Calculated properties

- hexagonal Zr7W2Ge2C8(0001) slab (space group P63/mmc): DFT-LDA work function 5.65 eV
- B2 ScRh(211) slab: r2SCAN meta-GGA work function 3.38 eV
- CrB-type tantalum monoboride(111) slab: r2SCAN meta-GGA work function 4.33 eV [experiment: TaB (Cmcm): work function 2.9 eV]
- orthorhombic PtGa(013) slab (space group Pnma): r2SCAN meta-GGA work function 4.48 eV
- orthorhombic FeCo4Ge(001) slab (space group Cmme): r2SCAN meta-GGA work function 4.54 eV
- hcp silver(0001) slab (space group P63/mmc): r2SCAN meta-GGA work function 4.36 eV [experiment: Ag (phase not stated): work function 4.5 eV (W0 in W = W0 + alpha T, extrapolated to 0 K, thermionic emission)]
- Ni2GeSe (space group Pmma), (112) surface: r2SCAN+rVV10 work function 4.78 eV
- Cs3C14 (space group P-3m1), (0001) surface, another cut: r2SCAN+rVV10 work function 2.20 eV
- cubic Cu6ZnO8(110) slab (space group Fm-3m): r2SCAN meta-GGA work function 5.61 eV
- rhombohedral Sc2ZrWRu4(01-18) slab (space group R-3m): r2SCAN meta-GGA work function 4.22 eV
- V3Ge5As (space group C2), (20-1) surface: r2SCAN meta-GGA work function 4.46 eV
- YAu3 (space group Pmmn), (100) surface: r2SCAN meta-GGA work function 4.10 eV
- cubic MnRuTe(110) slab (space group F-43m): r2SCAN meta-GGA work function 4.36 eV
- tetragonal Fe2GaB2(001) slab (space group I41/amd): r2SCAN meta-GGA work function 4.79 eV
- orthorhombic WMo2Ni3Pd3(111) slab (space group Pmmn), NSP calculation: r2SCAN meta-GGA work function 4.83 eV
- hcp yttrium(0001) slab (space group P63/mmc): r2SCAN meta-GGA work function 3.30 eV [experiment: Y (P63/mmc): work function 3.1 eV (photoelectric measurement)]
- hexagonal Zr5Mo2Ge2C6(0001) slab (space group P63/mmc): r2SCAN meta-GGA work function 5.61 eV
- cubic VW(331) slab (space group Fd-3m): r2SCAN meta-GGA work function 4.47 eV
- tetragonal MnIrGa2(101) slab (space group I4/mmm): r2SCAN meta-GGA work function 3.85 eV
- hexagonal BaNiP(11-21) slab (space group P63/mmc), NSP calculation: r2SCAN meta-GGA work function 2.23 eV
- trigonal Mg3Ni2(01-12) slab (space group P-3m1), NSP calculation: r2SCAN meta-GGA work function 3.64 eV
- tetragonal LaPd3Si(100) slab (space group P4/nmm): r2SCAN meta-GGA work function 3.74 eV
- monoclinic Y2GaHf3N3(31-1) slab (space group C2/m): r2SCAN meta-GGA work function 3.20 eV
- W8C7 (space group P-6m2), (11-20) surface: r2SCAN meta-GGA work function 5.08 eV